First-principles data

With hybrid DFT (HSE06), we obtain for LaAgOS (P3m1) a theoretical smallest direct gap of 1.070 eV. With rSCAN, we obtain for InGa3O6 (Cm) a theoretical smallest direct gap of 2.436 eV. As measured, In0.5Ga1.5O3 (alloy, monoclinic beta-Ga2O3 type (dominant), C2/m) has a band gap of 4.55 eV (film). Calculations on scheelite-type AgTcO4 (+2% uniaxial strain along [001]) with optB88-vdW yield a theoretical smallest direct gap of 1.712 eV. Calculations on Mg2SnSiN4 (I-4) (+1.5% biaxial strain in the (001) plane) with DFT-PBEsol yield a theoretical smallest direct gap of 2.421 eV.